Simulation summary

MnNiP2S6 in C2, (001)-plane biaxial strain: -2.4% by DFT-LDA -> largest local spin magnetic moment μ_spin 3.807 Bohr magnetons, E(ε) − E(0) 11.78 meV per atom, mean in-plane normal stress in the tension-positive convention -4.695 GPa
Ba2HfRuO6 in P4/mmm, +1.6% biaxial strain in the (001) plane, other dimensions held by HSE03 (remark: not the ground state; doubtful: the k-mesh, or the interpolation on it, may be too coarse) -> largest local spin magnetic moment μ_spin 1.579 Bohr magnetons
LiNiOF in P4/nmm by PBE+U -> largest local spin magnetic moment μ_spin 1.800 Bohr magnetons
La2Cr2SiO9 in C2/m by r2SCAN meta-GGA -> largest local spin magnetic moment μ_spin 2.340 Bohr magnetons
cubic LaFeO3 in Pm-3m by WC (remark: doubtful) -> largest local spin magnetic moment μ_spin 2.674 Bohr magnetons; vs observed: LaFeO3 (orthorhombic perovskite, Pnma): ordered moment 4.6 μB (for Fe)
Cs2RbCoO3 in P213 by r2SCAN meta-GGA -> largest local spin magnetic moment μ_spin 2.800 Bohr magnetons
Ba4AlFeNb2O12 in Amm2, +4.5% uniaxial strain along [010] by PBEsol+U -> largest local spin magnetic moment μ_spin 4.215 Bohr magnetons
TlCrS2O8 in P321 by r2SCAN meta-GGA -> largest local spin magnetic moment μ_spin 2.810 Bohr magnetons
Ba5EuAu20Zn2 in Pmm2 by PBE+U -> largest local spin magnetic moment μ_spin 6.720 Bohr magnetons
TbIrSi2 in Immm, -3% uniaxial strain along [100] by DFT (PBE) -> largest local spin magnetic moment μ_spin 5.958 Bohr magnetons, E(ε) − E(0) 7.928 meV per atom, uniaxial stress (tension positive) -4.668 GPa
rhombohedral divanadium trioxide, under +3% shear between [11-20] and [1-100] by DFT (PBE) -> largest local spin magnetic moment μ_spin 1.051 Bohr magnetons; vs observed: unstrained V2O3 (R-3c): ordered moment 1.2 μB (for V)
CeOTe in P3m1, -0.8% biaxial strain in the (11-20) plane by DFT-LDA -> largest local spin magnetic moment μ_spin 0.128 Bohr magnetons